{"compound": "SnSb2Se2Te2", "space_group": "R3m", "method": "r2SCAN+rVV10", "remark": "doubtful: it includes the strain energy of another functional's geometry", "energy of formation [eV per atom]": -0.2}
{"compound": "Sc3Ga5BAl3N12", "space_group": "P31m", "method": "MACE-MPA-0 (machine-learned potential)", "energy of formation [eV per atom]": -1.0}
{"compound": "SnSeS", "space_group": "P1", "method": "PET-OMAD-S+D3(BJ) (machine-learned potential)", "energy of formation [eV per atom]": -0.5}
{"compound": "La3LuTe12", "system": "2D slab", "method": "SevenNet-0 (machine-learned potential)", "energy of formation [eV per atom]": -1.1}
{"compound": "rhombohedral LaAlO3", "space_group": "R-3c", "experiment": "formation enthalpy -3588 kJ/mol for La2Al2O6, or -3.7185 eV/atom (298 K)", "method": "PBEsol", "energy of formation [eV per atom]": -3.4}
{"compound": "Mg2ZnO3", "space_group": "C2/m", "method": "SevenNet-l3i5 (machine-learned potential)", "energy of formation [eV per atom]": -2.2}
{"compound": "Sn3ZnO4", "space_group": "Pmm2", "method": "LDA", "remark": "doubtful: it includes the strain energy of another functional's geometry", "energy of formation [eV per atom]": -1.4}
{"compound": "BaSrPb2O6", "space_group": "Imm2", "method": "LDA", "energy of formation [eV per atom]": -2.1}
{"compound": "LiAlSi2O6", "space_group": "C2/c", "experiment": "formation enthalpy -3055 kJ/mol (α-spodumene)", "method": "SevenNet-0 (machine-learned potential)", "energy of formation [eV per atom]": -2.8}
{"compound": "K2SeS2", "space_group": "Cmc21", "method": "PET-MAD-S 1.6 (machine-learned potential)", "energy of formation [eV per atom]": -1.0}
{"compound": "RuCu4Al10", "space_group": "R-3m", "method": "RPBE", "remark": "doubtful: it includes the strain energy of another functional's geometry", "energy of formation [eV per atom]": -0.2}
{"compound": "CuPt-ordered Ga2PAs", "method": "PBEsol+D3", "energy of formation [eV per atom]": -0.3}
{"compound": "TaNbW2O8", "space_group": "Cmm2", "method": "PBEsol", "energy of formation [eV per atom]": -2.3}
{"compound": "rutile hafnium dioxide", "space_group": "P42/mnm", "experiment": "HfO2 (P21/c): formation enthalpy -1145 kJ/mol (298 K, Barin thermochemical tables)", "method": "PBE", "energy of formation [eV per atom]": -3.4}
{"compound": "AuCu3-type ScIn3", "space_group": "Pm-3m", "method": "PET-MAD-S 1.6 (machine-learned potential)", "energy of formation [eV per atom]": -0.4}
{"compound": "HZO", "space_group": "Pc", "method": "PBEsol", "remark": "doubtful: it includes the strain energy of another functional's geometry", "energy of formation [eV per atom]": -3.7}
{"compound": "GdNi5", "space_group": "P6/mmm", "experiment": "formation enthalpy -165 kJ/mol (powder, direct synthesis calorimetry)", "method": "PET-OMat-S (machine-learned potential)", "energy of formation [eV per atom]": -0.3}
{"compound": "HgSnN2", "space_group": "R3m", "method": "MACE-MPA-0 (machine-learned potential)", "energy of formation [eV per atom]": 0.7}
{"compound": "Pd3Pt5Ge4Si4", "space_group": "Cm", "method": "r²SCAN", "remark": "doubtful: it includes the strain energy of another functional's geometry", "energy of formation [eV per atom]": -0.6}
{"compound": "W2MoS3Se3", "space_group": "Cm", "system": "sheet, 1 layer", "method": "PBE+D3(BJ)", "energy of formation [eV per atom]": -0.7}
{"compound": "LaCu2Sn2", "space_group": "P4/nmm", "method": "PBE", "energy of formation [eV per atom]": -0.5}
{"compound": "SnGeSeTe", "space_group": "Amm2", "method": "RPBE", "remark": "doubtful: it includes the strain energy of another functional's geometry", "energy of formation [eV per atom]": -0.2}
{"compound": "HfZr2W3N6", "space_group": "P3", "method": "MACE-MPA-0 (machine-learned potential)", "energy of formation [eV per atom]": -0.8}
{"compound": "GeSi2C2Sn", "space_group": "P3m1", "method": "PBE+D3(BJ)", "remark": "doubtful: it includes the strain energy of another functional's geometry", "energy of formation [eV per atom]": 0.4}